Calculated properties

Compound & Symmetry & Functional & Mean atomic volume [Å3/atom] & experimental value \\
\hline
monoclinic K$_2$WO$_4$ & C2/m & PBE0 & 18.8 & volume = 18.36 Å³/atom (diffraction) \\